Simulation summary

crystal, symmetry, case, method, remark, highest-frequency Γ mode without LO–TO splitting [1/cm], measured
CuScSn2O6, Amm2, -, SevenNet-0 (machine-learned potential), without LO-TO splitting, 731, -
MnCoTe2, P-3m1, -, PET-OMat-S (machine-learned potential), without LO-TO splitting, 174, -
copper indium diselenide, P-4m2, -1% biaxial strain in the (001) plane, GGA-PBEsol, without LO-TO splitting, 211, unstrained CuInSe2 (I-42d): highest zone-centre phonon = 212 cm⁻¹ (unpolarised far-infrared reflectivity)
PdRh2O4, Fd-3m, -, MACE-MPA-0 (machine-learned potential), without LO-TO splitting, 454, -
BaZnOSe, Pm, -, SevenNet-l3i5 (machine-learned potential), without LO-TO splitting, 530, -
Al3PAsSb, Cm, -, SevenNet-l3i5 (machine-learned potential), without LO-TO splitting, 377, -
corundum-type indium(III) sulfide, -, +2.4% biaxial strain in the (0001) plane, GGA-PBE, without LO-TO splitting, 303, "unstrained In2S3 (tetragonal defect spinel, I41/amd): highest zone-centre phonon = 367 cm⁻¹ (Raman scattering)"
hcp cobalt, -, +1.2% biaxial strain in the (0001) plane, MEAM (force field), without LO-TO splitting, 269, -
PTaO4, Cmmm, "+3% uniaxial strain along [010], other dimensions held", GGA-PBEsol, without LO-TO splitting, 759, -
PtPdSi, F-43m, -, GGA-PBEsol, without LO-TO splitting, 341, -
Ti2CO2, I-4m2, "+3% uniaxial strain along [100], other dimensions held", PET-MAD-S 1.6 (machine-learned potential), without LO-TO splitting, 734, -
rock salt magnesium oxide, -, -1.6% biaxial strain in the (111) plane, GGA-PBE, without LO-TO splitting, 399, "unstrained MgO (rocksalt, Fm-3m): highest zone-centre phonon = 401 cm⁻¹ (powder, IR absorption)"